{"compound": "cubic LaIn3", "space_group": "No. 221", "method": "DFT-LDA", "E_f [eV per atom]": -0.5, "expt.": "formation enthalpy -209 kJ/mol, or -0.542 eV/atom (AuCu3 type, 298 K, calorimetry)"}
{"compound": "tetragonal Pb2NbZrO6", "space_group": "No. 123", "method": "SevenNet-0 (machine-learned potential)", "E_f [eV per atom]": -2.2}
{"compound": "rhombohedral In4B3P7", "space_group": "No. 160", "method": "PET-MAD-S 1.6 (machine-learned potential)", "E_f [eV per atom]": 0.0}
{"compound": "orthorhombic SrBi2", "space_group": "No. 63", "method": "r2SCAN meta-GGA", "E_f [eV per atom]": -0.7}
{"compound": "MgCuPI", "space_group": "Pmm2", "method": "DFT (PBE)", "E_f [eV per atom]": -0.3}
{"compound": "rhombohedral Li3Os3PdO8", "space_group": "No. 166", "method": "r2SCAN meta-GGA", "E_f [eV per atom]": -1.0}
{"compound": "hexagonal TiMoN2", "space_group": "No. 194", "method": "r2SCAN meta-GGA", "remark": "doubtful: it includes the strain energy of another functional's geometry", "E_f [eV per atom]": -1.1}
{"compound": "trigonal NbSn3S7Se", "space_group": "No. 156", "method": "DFT (PBEsol)", "remark": "doubtful: it includes the strain energy of another functional's geometry", "E_f [eV per atom]": -0.4}
{"compound": "hexagonal Hf2N2S", "space_group": "No. 194", "method": "DFT (PBEsol)", "remark": "doubtful", "E_f [eV per atom]": -1.8}
{"compound": "Mg2PtPb", "space_group": "P63/mmc", "method": "DFT (PBEsol)", "E_f [eV per atom]": -0.4}
{"compound": "tetragonal As2TaOsO8", "space_group": "No. 82", "method": "DFT (PBE)", "E_f [eV per atom]": -1.2}
{"compound": "CdGeAs2", "space_group": "Aem2", "method": "r2SCAN meta-GGA", "E_f [eV per atom]": -0.1, "expt.": "CdGeAs2 (I-42d): formation enthalpy -64.8 kJ/mol"}
{"compound": "tetragonal Ba2TiZrO6", "space_group": "No. 123", "method": "vdW-DF", "remark": "doubtful: it includes the strain energy of another functional's geometry", "E_f [eV per atom]": -3.4}
{"compound": "trigonal PbSi4C5", "space_group": "No. 156", "method": "RPBE", "remark": "doubtful: it includes the strain energy of another functional's geometry", "E_f [eV per atom]": 0.3}
{"compound": "tetragonal Pb2RuGeO6", "space_group": "No. 87", "method": "DFT (PBEsol)", "E_f [eV per atom]": -1.2}
{"compound": "B1 silver monochloride", "system": "rock-salt (B1) input geometry", "method": "r2SCAN meta-GGA", "remark": "doubtful: it includes the strain energy of another functional's geometry", "E_f [eV per atom]": -0.6, "expt.": "formation enthalpy -127.1 kJ/mol, or -0.6587 eV/atom (chlorargyrite, 298.15 K)"}
{"compound": "PdCoTe2Se2", "space_group": "P2/m", "method": "DFT (PBEsol)", "E_f [eV per atom]": -0.3}
{"compound": "monoclinic Cd2STe", "space_group": "No. 12", "method": "PET-OMat-S (machine-learned potential)", "E_f [eV per atom]": -0.4}
{"compound": "orthorhombic InGaAsSb", "space_group": "No. 25", "method": "DFT (PBE)", "E_f [eV per atom]": -0.2}
{"compound": "orthorhombic Er2V2Ti2Si5", "space_group": "No. 72", "method": "DFT (PBE)", "E_f [eV per atom]": -0.5}
{"compound": "trigonal In4PSb3", "space_group": "No. 156", "method": "PET-OMat-S (machine-learned potential)", "E_f [eV per atom]": -0.1}
{"compound": "hexagonal HfMoN2", "space_group": "No. 174", "method": "DFT (PBE)", "E_f [eV per atom]": -1.1}
{"compound": "monoclinic HfSnO4", "space_group": "No. 13", "method": "DFT (PBE)", "E_f [eV per atom]": -2.5}
{"compound": "tetragonal lanthanum oxide fluoride", "space_group": "No. 129", "method": "rSCAN", "remark": "doubtful: it includes the strain energy of another functional's geometry", "E_f [eV per atom]": -4.0, "expt.": "LaOF (R-3m): formation enthalpy -1211 kJ/mol (powder, 298 K, oxide melt drop solution calorimetry)"}
{"compound": "orthorhombic B5N2P3", "space_group": "No. 44", "method": "DFT (PBE)", "E_f [eV per atom]": -0.3}
{"compound": "monoclinic BiSbSe3", "space_group": "No. 12", "method": "DFT (PBEsol)", "remark": "doubtful: it includes the strain energy of another functional's geometry", "E_f [eV per atom]": -0.3}
{"compound": "cubic Au3NbSe4", "space_group": "No. 215", "method": "r2SCAN meta-GGA", "E_f [eV per atom]": -0.4}
{"compound": "trigonal Al4Se3S", "space_group": "No. 156", "method": "PET-OMAD-S+D3(BJ) (machine-learned potential)", "E_f [eV per atom]": -0.7}
{"compound": "Cd2AsI", "space_group": "R3m", "method": "PBE+D3", "remark": "doubtful: it includes the strain energy of another functional's geometry", "E_f [eV per atom]": -0.3}
{"compound": "MoRe3", "space_group": "Pmm2", "method": "SCAN", "remark": "doubtful: it includes the strain energy of another functional's geometry", "E_f [eV per atom]": 0.2}
{"compound": "Cd2MnO4", "space_group": "Fmmm", "method": "DFT (PBEsol)", "E_f [eV per atom]": -1.2}
{"compound": "monoclinic yttrium orthoniobate", "space_group": "No. 13", "system": "initial symmetry P2/c", "method": "MACE-MPA-0 (machine-learned potential)", "E_f [eV per atom]": -3.3}